Calculated properties

BaPSe3 (space group P21/c) / DFT (PBEsol) (remark: doubtful) / hole mass (harmonic mean over directions): 1.027 m_e
Co2Ni (space group P-3m1) / DFT (PBEsol) / net magnetic moment: 1.30 μB per atom
Ti3W (space group R-3m) / DFT (PBE) / volume: 16.6 Å³ per atom
CuOPdSe (space group Cm) / DFT (LDA) / volume: 13.8 Å³ per atom
NbSi4TaZr2 (space group P2/m), ε_biax = -2% in the (100) plane / DFT (r2SCAN) / longest distance from Si to its first shell of neighbours: 2.670 Å / strain normal to the (100) plane: 2.473 %
AgCoSn (space group I4/mmm) / DFT (PBEsol) / volume: 16.3 Å³ per atom
HLiO (space group P4/nmm), ε_biax = +1% in the (001) plane / PBE+D3(BJ) / volume: 8.4 Å³ per atom [measured: unstrained HLiO (P4/nmm): volume = 9.08 Å³/atom (diffraction)]
AlBN2 (space group P3m1) / PBE0 / calculated smallest direct gap: 7.341 eV